Simulation summary

PET-MAD-S 1.6 (machine-learned potential) gives trigonal Hf2C [No. 164] (lattice parameters set to Ta2C values) (remark: without LO-TO splitting) a top zone-centre optical mode of 632 cm-1. DFT (r2SCAN) predicts that tetragonal Ga2AlN3 [No. 119] (under uniaxial strain of +1.6% in the [110] direction) has an a-axis lattice constant of 3.173 Å, a unit cell dimension c of 13.28 Å, a density ρ of 5.179 g/cm3, a mean nearest-neighbour (NN) spacing of 1.924 Å, a shortest N–neighbor distance in the first coordination shell of 1.898 Å and a largest N–ligand distance in the first coordination shell of 1.956 Å. DFT (r2SCAN) gives LaAuAl3 [I4mm] a bulk resistivity × MFP, c direction of 23.30 10⁻¹⁶ Ω m². PET-MAD-S 1.6 (machine-learned potential) predicts that tetragonal KCdI2Br [No. 123] has a K_0 of 23 GPa. DFT (PBEsol) gives tetragonal BaMgAg2Si [No. 119] an electronic DOS in a window of about ±0.2 eV centered on the Fermi energy of 0.416 states/eV per atom, a VRH shear modulus G of 18.82 GPa, a Hill-averaged Young's modulus of 50.80 GPa, an elastic modulus C11 of 97.52 GPa, an elastic modulus C12 of 28.15 GPa and an elastic modulus C13 of 46.25 GPa. DFT (r2SCAN) predicts that monoclinic ordered Hf0.5Ti2.5MoGa2 [No. 12] (+2.4% biaxial strain in (001), no Poisson relaxation) has a min. optical phonon freq. at Γ (imag. as negative) of 81.14 cm-1. DFT (r2SCAN) gives triclinic LiGaGeSeS3 [No. 1] a CBM effective mass of 0.96 m0. DFT (PBEsol) gives tetragonal ordered Sc0.5Ga0.25Al0.25N [No. 123] (1.5 GPa) an atomic volume of 10.1 Å³ per atom. DFT (r2SCAN) gives alpha-tin(II) sulfide a computed E_g^dir of 1.466 eV. Experiment gives it a smallest direct gap of 1.3 eV (orthorhombic, approximate). PET-MAD-S 1.6 (machine-learned potential) predicts that trigonal ordered Sn0.5Ge0.25Si0.25 [No. 156] has a min. optical phonon freq. at Γ (imag. as negative) of 29.85 cm-1. hybrid DFT (HSE06) gives trigonal In5AlP4As2 [No. 156] a computed E_gap of 1.10 eV. r2SCAN+D3(BJ) gives HfTiS4 [P-3m1] (+1.2% biaxial strain in the (0001) plane) an atomic volume of 21.0 Å³ per atom. optB88-vdW gives tetragonal HfNbZn6 [No. 123] an electronic DOS in a window of about ±0.2 eV centered on the Fermi energy of 0.491 states/eV per atom. HSE06+D3(BJ) gives 1T-vanadium disulfide a max. atomic spin moment m_s of 1.138 Bohr magnetons. r2SCAN+D4 gives rhombohedral CdHgZn5Te7 [No. 160] a computed E_gap of 0.95 eV. DFT (LDA) predicts that cubic Ba2RuAlO6 [No. 225] (strained +4.5% in shear between [110] and [001]) (remark: not the ground state) has an electronic DOS in a window of about ±0.2 eV centered on the Fermi energy of 0.441 states/eV per atom, a spin polarization P close to the Fermi level of 13.47 % and a max. atomic spin moment m_s of 1.251 Bohr magnetons. PET-OMat-S (machine-learned potential) predicts that trigonal Na3AgLi2Sb2 [No. 156] (remark: doubtful: the cell and its end members may not have kept one structure) has a mixing enthalpy with respect to P63/mmc Na2LiSb and P63/mmc Ag2LiSb of 5.460 meV atom⁻¹. DFT (PBEsol) predicts that LaAg2Al2 [I4/mmm] (+3% uniaxial strain along [110], other dimensions held) has a min. optical phonon freq. at Γ (imag. as negative) of 46.90 cm-1. r2SCAN+D3(BJ) gives CsRbK2S2 [P4mm] a computed E_g^dir of 2.825 eV. r2SCAN+rVV10 gives TiWNi2Zn2 [P-3m1] an electronic DOS in a window of about ±0.2 eV centered on the Fermi energy of 0.379 states/eV per atom, an isotropically averaged Drude plasma energy of 3.462 eV, a basal-plane Drude plasma energy ħω_p of 3.051 eV, a c-axis Drude plasma frequency of 4.164 eV, a mean ρ_0 × λ over crystal directions of 16.84 10⁻¹⁶ Ω m² and a ρλ figure of merit for basal-plane transport of 20.30 10⁻¹⁶ Ω m². TPSS gives tetragonal dinickel boride [No. 140] (uniaxial ε_[001] = +2.4%, ε_⊥ = 0) an electronic DOS in a window of about ±0.2 eV centered on the Fermi energy of 0.596 states/eV per atom. DFT (LDA) predicts that Te [P3121] (+4.5% shear strain between [0001] and [1-100]) (remark: doubtful: it relaxed to a cell whose proportions differ from the given one's by over 8%; without LO-TO splitting) has a top zone-centre optical mode of 128 cm-1. In experiments on unstrained Te (trigonal, P3121), the highest zone-centre phonon is 140 cm⁻¹ (300 K, Raman scattering). DFT (r2SCAN) gives ZrNbGe2Sb2 [P4mm] a bulk resistivity × MFP, c direction of 83.73 10⁻¹⁶ Ω m². SevenNet-0 (machine-learned potential) predicts that Cu2Ga2SO3 [Cm] has an enthalpy of formation of -1.02 eV per atom. DFT (PBEsol) gives hexagonal Co2Ir [No. 187] (remark: not the ground state) a K_0 of 262 GPa. MACE-MPA-0 (machine-learned potential) gives hexagonal YNi3Cu2 [No. 191] ((0001) plane strained biaxially by +1.5%) a total energy per atom referenced to zero strain of 4.714 meV atom⁻¹ and a ⟨σ_∥⟩ (tension positive) of 3.466 GPa. DFT (r2SCAN) gives tetragonal YC2 [I4/mmm] (-1% biaxial strain in the (001) plane) an electronic DOS in a window of about ±0.2 eV centered on the Fermi energy of 0.245 states/eV per atom, a mean Fermi velocity ⟨v_F⟩ of 9.577 10⁵ m/s, a total energy per atom referenced to zero strain of 2.373 meV atom⁻¹ and a ⟨σ_∥⟩ (tension positive) of -2.814 GPa. DFT (PBEsol) gives tetragonal MgNbNi2 [No. 123] an atomic volume of 13.7 Å³ per atom. DFT (LDA) gives tetragonal ordered Mg0.5Hg0.5SiSb2 [No. 82] an atomic volume of 29.2 Å³ per atom. HISS predicts that tetragonal Pt5AgSi [No. 123] has an atomic volume of 15.4 Å³ per atom. SCAN predicts that trigonal NiCu2 [No. 164] (under uniaxial strain of +2.25% in the [11-20] direction) has an electronic DOS in a window of about ±0.2 eV centered on the Fermi energy of 0.576 states/eV per atom and a mean Fermi velocity ⟨v_F⟩ of 4.937 10⁵ m/s. PBEsol+SOC gives tetragonal Sc4IrAu [No. 123] (remark: doubtful: a missing or small moment may come from starting with too little spin, or none) a max. atomic spin moment m_s of 0.000 Bohr magnetons.